{"formula": "clinocervantite (SbO2)", "case": "ε = +3% along [100], all other strain components zero", "xc": "PBEsol", "lowest q = 0 optical phonon frequency ν_opt (minus sign if imaginary) [cm^-1]": 73.23}
{"formula": "Cu4Mn4PAs3", "sg": "Amm2", "case": "(001)-plane biaxial strain: +2%, cell clamped out of plane", "xc": "PBEsol", "remark": "not the ground state", "electronic density of states near the Fermi level (within about 0.4 eV) [states/eV per atom]": 0.633, "DOS spin polarization near EF [%]": -14.94, "largest local spin magnetic moment μ_spin [Bohr magnetons]": 3.051, "energy relative to the unstrained structure [meV atom⁻¹]": 4.462}
{"formula": "Ni3Cu3Sb2", "sg": "Pmm2", "xc": "revPBE", "electronic density of states near the Fermi level (within about 0.2 eV) [states/eV per atom]": 0.527}
{"formula": "ScRh6C2Te2", "sg": "Pm", "xc": "PET-OMAD-S (machine-learned potential)", "E_f [eV atom⁻¹]": -0.1}
{"formula": "double perovskite Cs2AgInBr6", "case": "under an applied pressure of 3 GPa", "xc": "PET-MAD-S 1.6 (machine-learned potential)", "remark": "without LO-TO splitting", "highest-frequency Γ mode without LO–TO splitting [cm^-1]": 203}
{"formula": "IrSi", "sg": "P213", "xc": "PBE", "G_VRH [GPa]": 84.51, "VRH Young's modulus [GPa]": 227.6, "C11 [GPa]": 353.9, "C12 [GPa]": 193.7, "C44 [GPa]": 87.57}
{"formula": "wurtzite CdS", "sg": "P63mc", "xc": "PBEsol", "G_VRH [GPa]": 17.37, "VRH Young's modulus [GPa]": 47.60, "C11 [GPa]": 85.67, "C12 [GPa]": 52.24, "C13 [GPa]": 44.81, "measured": "shear modulus = 15 GPa (hexagonal, 293 K, polycrystal average from single-crystal data), Young's modulus = 42 GPa, C11 = 90.7 GPa, C12 = 58.1 GPa (wurtzite, 300 K), C13 = 51 GPa"}
{"formula": "NbSnS2Se2", "sg": "P3m1", "xc": "rev-vdW-DF2", "E_f [eV atom⁻¹]": -0.7}
{"formula": "Cu2ZrN2", "sg": "P-3m1", "xc": "PET-OMAD-S (machine-learned potential)", "G_VRH [GPa]": 75.28, "VRH Young's modulus [GPa]": 197.9, "C11 [GPa]": 365.1, "C12 [GPa]": 139.8, "C13 [GPa]": 153.4, "C33 [GPa]": 158.0}
{"formula": "GeTa4C4Sn", "sg": "P3m1", "xc": "MACE-MPA-0 (machine-learned potential)", "lowest q = 0 optical phonon frequency ν_opt (minus sign if imaginary) [cm^-1]": 35.99}
{"formula": "Ba2FeNbO6", "sg": "P4/mmm", "case": "(110) biaxial strain, ε = -0.8%", "xc": "AM05", "magnetization M [μB/atom]": 0.4}
{"formula": "InPb4Te5", "sg": "I4/mmm", "case": "uniaxial strain ∥ [100]: -1%", "xc": "r2SCAN", "unit-cell parameter c [Å]": 32.52, "mass density [g/cm³]": 7.735, "mean NN distance [Å]": 3.220, "shortest bond length from Pb to its first coordination sphere [Å]": 3.232, "maximum first-shell bond length around lead [Å]": 3.282, "average lateral strain [%]": 0.314}
{"formula": "SnSi4C5", "sg": "R3m", "case": "+2.4% biaxial strain in the (11-20) plane", "xc": "PBEsol", "cell volume per atom [Å^3/atom]": 12}
{"formula": "RbVCrO6", "sg": "Imma", "case": "under an applied pressure of 2 GPa", "xc": "LDA", "maximum first-shell bond length around oxygen [Å]": 1.822, "volume strain εV [%]": -1.398}
{"formula": "GaAl3As3Bi", "sg": "R3m", "xc": "PBEsol", "B0 [GPa]": 61}
{"formula": "NaCuO", "sg": "I4/mmm", "xc": "PBEsol", "cell volume per atom [Å^3/atom]": 15, "measured": "volume = 15.27 Å³/atom (diffraction)"}
{"formula": "PbSi3C4", "sg": "Pmm2", "case": "on the lattice of SnSi3C4", "xc": "PET-MAD-S 1.6 (machine-learned potential)", "remark": "without LO-TO splitting", "highest-frequency Γ mode without LO–TO splitting [cm^-1]": 888}
{"formula": "MnPt2Ni9", "sg": "P4/mmm", "xc": "PBEsol", "E_f [eV atom⁻¹]": -0.1}
{"formula": "β-brass (CuZn)", "xc": "PBEsol", "electronic density of states near the Fermi level (within about 0.2 eV) [states/eV per atom]": 0.245, "mean Fermi speed [10⁵ m/s]": 13.48}
{"formula": "K2CdF2Br2", "sg": "P4/mmm", "case": "cell parameters taken from K2CdF2I2", "xc": "HSE06@PBE", "calculated energy gap [eV]": 4.5}
{"formula": "Bi6TeSe5", "sg": "P3m1", "xc": "PET-OMat-S (machine-learned potential)", "remark": "doubtful: it includes the strain energy of another functional's geometry", "E_f [eV atom⁻¹]": -0.3}
{"formula": "Zr7As4O8", "sg": "P-1", "xc": "PBE", "cell volume per atom [Å^3/atom]": 17}
{"formula": "Pb3C2Ge", "sg": "P3m1", "case": "+1.5% biaxial strain in the (0001) plane", "xc": "WC", "calculated energy gap [eV]": 0.0}
{"formula": "CdFeO2", "sg": "P4/mmm", "case": "cell parameters taken from MgCdO2", "xc": "PBE", "electronic density of states near the Fermi level (within about 0.2 eV) [states/eV per atom]": 0.866, "mean Fermi speed [10⁵ m/s]": 1.448, "DOS spin polarization near EF [%]": -98.17, "largest local spin magnetic moment μ_spin [Bohr magnetons]": 3.536}
{"formula": "IrCu6Al", "sg": "R-3m", "case": "-3% biaxial strain in the (0001) plane", "xc": "LAK", "electronic density of states near the Fermi level (within about 0.2 eV) [states/eV per atom]": 0.472}
{"formula": "InGa2AsSb2", "sg": "P3m1", "case": "under +0.75% shear between [0001] and [1-100]", "xc": "PBEsol", "electronic density of states near the Fermi level (within about 0.2 eV) [states/eV per atom]": 0.075, "energy relative to the unstrained structure [meV atom⁻¹]": 0.119, "shear component of the stress tensor [GPa]": 0.189}
{"formula": "Mg3FeTe4", "sg": "P-4m2", "xc": "LDA", "cell parameter a [Å]": 4.415, "unit-cell parameter c [Å]": 12.40, "mass density [g/cm³]": 4.389, "mean NN distance [Å]": 2.670, "shortest bond length from Te to its first coordination sphere [Å]": 2.535, "maximum first-shell bond length around tellurium [Å]": 2.771}
{"formula": "Te2MoO9", "sg": "Cmmm", "xc": "PBE", "remark": "doubtful: the gap is so narrow that the bands may be inverted", "effective mass of electrons [m_0]": 0.35}
{"formula": "Ag2Co7Sn3", "sg": "P3m1", "xc": "PBEsol", "E_f [eV atom⁻¹]": 0.1}
{"formula": "Sn2Ge2Se3Te", "sg": "Pm", "case": "uniaxial strain ∥ [010]: +1.6%", "xc": "LDA", "cell volume per atom [Å^3/atom]": 25}
{"formula": "δ′-NbN", "sg": "P63/mmc", "case": "initial space group P63/mmc", "xc": "r2SCAN", "C13 [GPa]": 164.2, "C33 [GPa]": 665.6, "C44 [GPa]": 210.9, "VRH Poisson's ratio": 0.237, "polycrystalline longitudinal sound velocity [km/s]": 8.613, "S-wave velocity of the polycrystalline material [km/s]": 5.054, "measured": "NbN (hexagonal epsilon-NbN, P63/mmc): Poisson's ratio = 0.272 (ceramic, 300 K, ultrasonic interferometry), longitudinal speed of sound = 8.77 km/s (ceramic, 300 K, ultrasonic interferometry), transverse speed of sound = 4.91 km/s (ceramic, 300 K, ultrasonic interferometry)"}
{"formula": "Pb2ZrHfO6", "sg": "P4mm", "xc": "PBE", "calculated energy gap [eV]": 2.2}